First-principles data

[PBE0] Cl4 W1 (C2/m, no. 12): computed band gap = 2.10 eV
[r2SCAN+D4] marcasite FeTe2 (Pnnm, no. 58): computed band gap = 0.42 eV [experiment: band gap 0.92 eV (marcasite, polycrystal, thermal gap, from data above 600 K)]
[QSGW with the vertex] cubic Zr3N4, r2SCAN-optimized structure: computed band gap = 1.85 eV [experiment: band gap 1.6 eV (cubic Th3P4 type, direct; spectroscopy combined with theory, soft X-ray spectroscopy)]
[vdW-DF3-opt2] Na2 O1 (Fm-3m, no. 225): computed band gap = 2.00 eV
[r2SCAN0] Bi7 F11 O5 (C2, no. 5) (remark: it relaxed far from the starting structure): computed band gap = 6.49 eV [experiment: band gap 4.05 eV (UV-vis diffuse reflectance)]
[HSEsol] Ir1 Se2 (Pnma, no. 62): computed band gap = 0.80 eV [experiment: optical gap 1.0 eV (orthorhombic, polycrystal, p-type, approximate value)]
[CAM-B3LYP] zinc-blende BeS, r2SCAN-optimized structure: computed band gap = 7.12 eV [experiment: band gap 5.5 eV]
[PBE0] chalcostibite CuSbS2, structure from r2SCAN with the rVV10 vdW correction: computed band gap = 2.28 eV [experiment: band gap 1.4 eV (powder, diffuse reflectance)]
[HSE06] Fe1 P1 S3 (C2/m, no. 12), structure from r2SCAN with the rVV10 vdW correction: computed band gap = 2.65 eV
[DD-r2SCANH with spin-orbit coupling] α-Zn3P2 (P42/nmc, no. 137), r2SCAN-optimized structure: computed band gap = 1.13 eV [experiment: band gap 1.5 eV]
[PBE] P2 S6 Zn2 (C2/m, no. 12): computed band gap = 1.98 eV [experiment: optical gap 3.4 eV]
[HSEsol] Al1 Cu1 Te2 (I-42d, no. 122): computed band gap = 2.24 eV [experiment: band gap 2.06 eV (chalcopyrite, 300 K)]
[PBEsol] CdCl2-type NiCl2: computed band gap = 0.98 eV [experiment: band gap 4.7 eV (single crystal, 100 K, photoconductivity)]
[HSE06+D3] langasite-type Sr3Ga3TaSi2O14: computed band gap = 5.94 eV
[vdW-DF3-opt2] alpha-KHF2 (I4/mcm, no. 140): computed band gap = 7.03 eV
[HSE06+D3] rhombohedral Bi2Se3 (R-3m): computed band gap = 0.58 eV [experiment: band gap 0.2 eV (trigonal layered, optical measurement)]